Computed values

BaSr7Cr8O32 (P1); r²SCAN; density 3.99 g/cm³; energy above competing phases 3 meV/atom; cohesive energy 5.33 eV/atom
AgInSeTe (#24); r²SCAN+rVV10; density 5.86 g/cm³; energy above competing phases 11 meV/atom; cohesive energy 3.16 eV/atom
Sc31ZrAg32 (Im-3m); r²SCAN (remark: the magnetic order is undecided); largest atomic moment 0.84 μB; magnetisation 0.00 T; size of the spin polarisation at Fermi level 0.00 %; lead of parallel spins over the best other order -1 meV per magnetic atom
S2Y3 (#166); r²SCAN; largest atomic moment 0.18 μB; magnetisation 0.11 T; size of the spin polarisation at Fermi level 10 %; lead of parallel spins over the best other order 15 meV per magnetic atom
Ba2S3Zn (#62); r²SCAN; density 4.49 g/cm³; energy above competing phases -15 meV/atom; cohesive energy 4.35 eV/atom [measured: density 4.5 g/cm³ (orthorhombic, experimental)]
GdRhTe (F-43m); HSE06; calculated least direct gap 1.07 eV
CoSc2 (#140); r²SCAN+rVV10; bulk modulus 77 GPa
GaN, Li at an interstitial site; r²SCAN; binding energy of one added Li atom -2.22 eV; voltage for one added Li atom -2.22 V; volume that one added Li atom takes up 10.4 Å³; change of the cell's net moment with one Li atom added 0.00 μB
O12Rb2Te3Zr (#166); HSE06; calculated band gap 3.55 eV
Ga2O5Sr2 (#61), native O interstitial; r²SCAN; binding energy of one added O atom -0.94 eV; volume that one added O atom takes up 5.1 Å³; change of the cell's net moment with one O atom added 0.00 μB
Al3Fe4Si (#123), double counting: fixed, kelvin: 600; r²SCAN+DMFT at 600 K with a fixed double counting, paramagnetic; paramagnet's gap by DMFT 0.0 eV; largest instantaneous local moment along one axis by DMFT 1.96 μB
Ni3V2O8 (Cmce); r²SCAN+U; calculated least direct gap 2.93 eV [measured: band gap 2.35 eV (Kagome staircase, commensurate antiferromagnetic state, single crystal, 1.6 K, optical absorption)]
GePt2 (#139), (001) surface plane, slab: large; RPBE; adsorption energy of OH by RPBE -0.12 eV; adsorption energy of OOH by RPBE 3.39 eV; adsorption energy of OH less that of OOH by RPBE -3.506 eV
B4C4Nb7 (#71); r²SCAN; calculated band gap 0.00 eV
Co14Pd (#136), (210) surface plane; r²SCAN; surface energy 2.20 J/m²
HgMg2Te3 (#9); DD-RSH-CAM with spin-orbit coupling; calculated band gap 2.27 eV